First-principles data

Q: What does r²SCAN give for SnGe7 (space group I-42m)?
A: The minimum optical phonon frequency ω_min at the Γ point (imaginary modes negative) is 73.25 1/cm, the directionally averaged lattice thermal conductivity κL at 300 K is 29.80 W m-1 K-1, the κL (⊥ c, 300 K) is 30.21 W m-1 K-1, the lattice contribution to the c-axis thermal conductivity at 300 K is 28.97 W m-1 K-1 and the average lattice thermal conductivity of the isotopically pure crystal at 300 K is 32.63 W m-1 K-1.
Measurements on Ge0.875Sn0.125 (alloy, Fd-3m) find a thermal conductivity of 5.2 W/(m K) (film, 700 nm, 295 K, Raman thermometry).

Q: What does SevenNet-l3i5 (machine-learned potential) give for BaPdGeSi2 (space group I4mm)?
A: The minimum optical phonon frequency ω_min at the Γ point (imaginary modes negative) is 76.26 1/cm.

Q: What does LDA give for 1T-tin disulfide (-1.6% (10-10) biaxial strain)?
A: The minimum optical phonon frequency ω_min at the Γ point (imaginary modes negative) is 199.9 1/cm.

Q: What does PBEsol+SOC give for ZrCu2Sn (space group Fm-3m)?
A: The minimum optical phonon frequency ω_min at the Γ point (imaginary modes negative) is 126.4 1/cm.

Q: What does r²SCAN give for Ba4Cd4SiGe3 (space group I4mm)?
A: The minimum optical phonon frequency ω_min at the Γ point (imaginary modes negative) is 58.22 1/cm.

Task: estimate the PET-OMat-S (machine-learned potential) result for cubic BaFeO3 (space group Pm-3m) (external pressure of 1.5 GPa).
Answer: minimum optical phonon frequency ω_min at the Γ point (imaginary modes negative) 170.8 1/cm

Task: estimate the PET-MAD-S 1.6 (machine-learned potential) result for Mg3VRh4 (space group R-3m).
Answer: minimum optical phonon frequency ω_min at the Γ point (imaginary modes negative) 121.7 1/cm

Task: estimate the PBEsol result for Ga2AlSb3 (space group I-4m2) (+3.6% uniaxial strain along [100]).
Answer: minimum optical phonon frequency ω_min at the Γ point (imaginary modes negative) 49.65 1/cm, directionally averaged lattice thermal conductivity κL at 300 K 27.64 W m-1 K-1, κL (⊥ c, 300 K) 29.20 W m-1 K-1 and average lattice thermal conductivity of the isotopically pure crystal at 300 K 28.17 W m-1 K-1

Q: What does r²SCAN give for Hf2MoIn (space group P4/mmm) (external pressure of 2 GPa)?
A: The minimum optical phonon frequency ω_min at the Γ point (imaginary modes negative) is 93.61 1/cm.

Task: estimate the PET-OMAD-S (machine-learned potential) result for Cs2Te5 (space group C2/m) (on the lattice of Rb2Te5).
Answer: minimum optical phonon frequency ω_min at the Γ point (imaginary modes negative) 52.25 1/cm

Q: What does HSE06 give for MgHgSe2 (space group P3m1)?
A: The minimum optical phonon frequency ω_min at the Γ point (imaginary modes negative) is 22.64 1/cm.

Q: What does PET-MAD-S 1.6 (machine-learned potential) give for Cs2SrSnTe4 (space group I-42m) (on the lattice of Rb2SrSnTe4)?
A: The minimum optical phonon frequency ω_min at the Γ point (imaginary modes negative) is 38.43 1/cm.

Task: estimate the PBEsol result for BaHfV2O8 (space group P-3m1) (+1% biaxial strain in the (10-10) plane).
Answer: minimum optical phonon frequency ω_min at the Γ point (imaginary modes negative) -27.63 1/cm, mean high-frequency relative permittivity 3.904 and static refractive index n(0) averaged over directions 1.976

Q: What does rev-vdW-DF2 give for V2Al (space group I4/mmm)?
A: The minimum optical phonon frequency ω_min at the Γ point (imaginary modes negative) is 267.0 1/cm.

Task: estimate the HSE06 result for Hf3Ru2Cu (space group P4/mmm).
Answer: minimum optical phonon frequency ω_min at the Γ point (imaginary modes negative) 70.96 1/cm

Q: What does HSE06 give for Ba4Hf3O10 (space group I4/mmm) (sheared by +1.5% between the [100] and [001] axes)?
A: The minimum optical phonon frequency ω_min at the Γ point (imaginary modes negative) is 52.26 1/cm.

Task: estimate the PET-OMat-S (machine-learned potential) result for Ga2Al5As2Sb5 (space group R3m).
Answer: minimum optical phonon frequency ω_min at the Γ point (imaginary modes negative) 29.13 1/cm

Task: estimate the AM05 result for Sc2RuNi (space group P4/mmm).
Answer: minimum optical phonon frequency ω_min at the Γ point (imaginary modes negative) 144.9 1/cm

Q: What does LDA give for selenium (space group C2/m) (external pressure of 4 GPa) (remark: doubtful)?
A: The minimum optical phonon frequency ω_min at the Γ point (imaginary modes negative) is -70.26 1/cm.

Task: estimate the rVV10 result for Hf2SnS6 (space group P-3m1).
Answer: minimum optical phonon frequency ω_min at the Γ point (imaginary modes negative) 19.78 1/cm

Task: estimate the HSE06 result for Ba4BiTe2Br (space group I4/mmm) (cell parameters taken from Sr4BiTe2Br).
Answer: minimum optical phonon frequency ω_min at the Γ point (imaginary modes negative) 36.69 1/cm

Q: What does MACE-MPA-0 (machine-learned potential) give for ZnCd4S2Te3 (space group R3m)?
A: The minimum optical phonon frequency ω_min at the Γ point (imaginary modes negative) is 21.95 1/cm.

Task: estimate the PBEsol result for Fr2BaSrF6 (space group Fm-3m) (+1% (111) biaxial strain).
Answer: minimum optical phonon frequency ω_min at the Γ point (imaginary modes negative) -70.35 1/cm

Task: estimate the r²SCAN result for CuAu-type copper indium diselenide.
Answer: minimum optical phonon frequency ω_min at the Γ point (imaginary modes negative) 53.29 1/cm, directionally averaged lattice thermal conductivity κL at 300 K 7.964 W m-1 K-1, κL (⊥ c, 300 K) 8.237 W m-1 K-1, lattice contribution to the c-axis thermal conductivity at 300 K 7.418 W m-1 K-1 and average lattice thermal conductivity of the isotopically pure crystal at 300 K 8.023 W m-1 K-1
Experiment gives CuInSe2 (I-42d) a thermal conductivity of 0.086 W/(cm K), or 8.6 W/(m K) (273 K). Experiment gives CuInSe2 (chalcopyrite, I-42d) a thermal conductivity of 3.7 W/(m K) (300 K) and a thermal conductivity of 0.09 W/(cm K).

Task: estimate the r²SCAN result for CmNi2 (space group Fd-3m) (remark: not the ground state).
Answer: minimum optical phonon frequency ω_min at the Γ point (imaginary modes negative) 102.0 1/cm

Task: estimate the PBEsol result for KTlPb2Br6 (space group R3) (on the lattice of KTlSn2Br6).
Answer: minimum optical phonon frequency ω_min at the Γ point (imaginary modes negative) 28.90 1/cm

Task: estimate the PBEsol result for InAl3AsSb3 (space group Cm) (+1% (001) biaxial strain).
Answer: minimum optical phonon frequency ω_min at the Γ point (imaginary modes negative) 37.80 1/cm

Q: What does HSE06 give for K2CdBr2Cl2 (space group C2/m) (-0.75% (001) biaxial strain)?
A: The minimum optical phonon frequency ω_min at the Γ point (imaginary modes negative) is 47.39 1/cm.

Task: estimate the PBEsol result for Mg2Hg5S7 (space group R3m).
Answer: minimum optical phonon frequency ω_min at the Γ point (imaginary modes negative) 15.91 1/cm

Task: estimate the SOGGA result for CuZnAs (space group P6_3mc).
Answer: minimum optical phonon frequency ω_min at the Γ point (imaginary modes negative) 19.40 1/cm

Q: What does PBEsol give for BaCaAu2Zn2 (space group P-3m1)?
A: The minimum optical phonon frequency ω_min at the Γ point (imaginary modes negative) is 56.82 1/cm.

Q: What does PBEsol give for YCu3Ga2 (space group Cmmm)?
A: The minimum optical phonon frequency ω_min at the Γ point (imaginary modes negative) is 80.58 1/cm, the dimensionless electron–phonon coupling λel-ph is 0.350 and the electron MFP at 300 K is 9.714 nm.